DFT results

tetragonal BaMgO2 in P4/mmm was studied in OFR2, where its calculated minimum vertical band gap equals 0.882 eV. C2N2Te2 in P212121 was studied in HSE06+D3, where its calculated minimum vertical band gap equals 3.226 eV. orthorhombic PbSnTe2 in Amm2 was studied in r²SCAN+rVV10, where its calculated minimum vertical band gap equals 0.965 eV. In the lab, MgMoO4 (C2/m) shows an optical gap of 4.97 eV (the energy at which the edge's Urbach tails converge, from 100 to 500 K, by optical absorption, on a single crystal). wolframite-type magnesium molybdate was studied in HSE06, where its calculated minimum vertical band gap equals 3.923 eV and its median energy of optical transitions equals 7.669 eV. Within HSE06, orthorhombic BaBiCuS3 in Cmcm is found to have a calculated minimum vertical band gap of 2.426 eV. trigonal InGa7Se5S3 in P3m1 (ε_biax = -4.5% in the (0001) plane) was studied in HSE06+D3, where its calculated minimum vertical band gap equals 3.033 eV, its ΔE vs. the undeformed cell equals 43.02 meV per atom and its mean biaxial stress (tension positive) equals -5.182 GPa. C10H6F6N2O2 in P-1 (at 4 GPa) was studied in revM11, where its calculated minimum vertical band gap equals 9.239 eV. monoclinic In2ScAl5N8 in Cm was studied in GW (G0W0 from r²SCAN), where its calculated minimum vertical band gap equals 3.401 eV. Within HSE06, rhombohedral Mg2HfGeO6 in R3 (under uniaxial strain of +3.6% in the [0001] direction) is found to have a calculated minimum vertical band gap of 5.800 eV, a direction-averaged hole mass mh (harmonic mean) of 1.437 m₀, a ΔE vs. the undeformed cell of 9.185 meV per atom and a uniaxial stress (tension positive) of 8.085 GPa. monoclinic Ga8N2AsP3Sb2 in C2 was studied in evGW0@PBEsol, where its calculated minimum vertical band gap equals 1.462 eV and its median energy of optical transitions equals 4.667 eV. monoclinic auric chloride in P21/c was studied in PBEsol+D3(BJ), where its calculated minimum vertical band gap equals 1.370 eV. Within r²SCAN+D3(BJ), tetragonal carbon dioxide in P42/mnm (4 GPa) is found to have a calculated minimum vertical band gap of 8.042 eV. Within LDA, monoclinic Ge2BiSbS6 in Cm is found to have a calculated minimum vertical band gap of 0.515 eV. monoclinic NaAl2S3I in Cm (in the AgAl2S3I lattice) was studied in DD-RSH-CAM, where its calculated minimum vertical band gap equals 4.265 eV. LiSr2AuO4 in P4/mmm (-1% biaxial strain in the (001) plane) was studied in HSE06, where its calculated minimum vertical band gap equals 3.089 eV, its direction-averaged hole mass mh (harmonic mean) equals 1.317 m₀, its ΔE vs. the undeformed cell equals 2.795 meV per atom and its mean biaxial stress (tension positive) equals -2.978 GPa. cubic TiMnPtAl in F-43m was studied in r2SCAN, where its calculated minimum vertical band gap equals 0.678 eV. CSe2 in Cmce (at 1 GPa) was studied in HSEsol, where its calculated minimum vertical band gap equals 2.740 eV. tetragonal Na3GaI4 in I4/mmm was studied in r2SCAN, where its calculated minimum vertical band gap equals 2.354 eV. Within HSE06, tetragonal Sr4Sn3O10 in I4/mmm (ε_biax = +0.8% in the (100) plane) is found to have a calculated minimum vertical band gap of 3.879 eV. rhombohedral Cd4Be3S6Se in R3m was studied in PBEsol, where its calculated minimum vertical band gap equals 1.381 eV. Within HISS+SOC, triclinic C4H20B4Cl2N2O6 in P-1 (3 GPa) is found to have a calculated minimum vertical band gap of 6.067 eV. In experiments on BaBiBS4 (C2/m), the band gap is 2.34 eV (experimental value quoted from Geng et al.). monoclinic BaBiBS4 in C2/m was studied in LDA, where its calculated minimum vertical band gap equals 1.960 eV. B2PAs in I-42d (+1.6% uniaxial strain along [001], other dimensions held) was studied in GFN1-xTB (tight binding), where its calculated minimum vertical band gap equals 1.691 eV. orthorhombic CuAg3Mo2Te8 in F222 was studied in r²SCAN+rVV10 (remark: doubtful: the gap is so narrow that the bands may be crossed or inverted), where its calculated minimum vertical band gap equals 0.237 eV. Within HSE06, tetragonal rubidium perrhenate in I41/a (ε_biax = +3% in the (100) plane) is found to have a calculated minimum vertical band gap of 5.818 eV. Within PBEsol, monoclinic BaH4O2Br2 in C2/m is found to have a calculated minimum vertical band gap of 4.863 eV. orthorhombic CsRbLi2Br4 in Imm2 (+1.2% shear, axes [100] and [010]) was studied in PBEsol, where its calculated minimum vertical band gap equals 4.172 eV. Within GW (G0W0 from PBEsol), monoclinic Cd3S2Te in Cm is found to have a calculated minimum vertical band gap of 1.044 eV. Within rev-vdW-DF2, orthorhombic CdGe2ZnO4 in Imm2 (in the CdSn2ZnO4 lattice) is found to have a calculated minimum vertical band gap of 1.208 eV. Within r²SCAN+D3(BJ), La2PbI2 in R-3m (+1% biaxial strain in the (001) plane, other dimensions held) is found to have a calculated minimum vertical band gap of 0.737 eV. Within HSE06+D3(BJ), triclinic C26H26S2 in P-1 (1 GPa) is found to have a calculated minimum vertical band gap of 3.086 eV and a direction-averaged hole mass mh (harmonic mean) of 1.677 m₀. tetragonal Sc2S2Te in I4/mmm was studied in HSE06, where its calculated minimum vertical band gap equals 1.415 eV.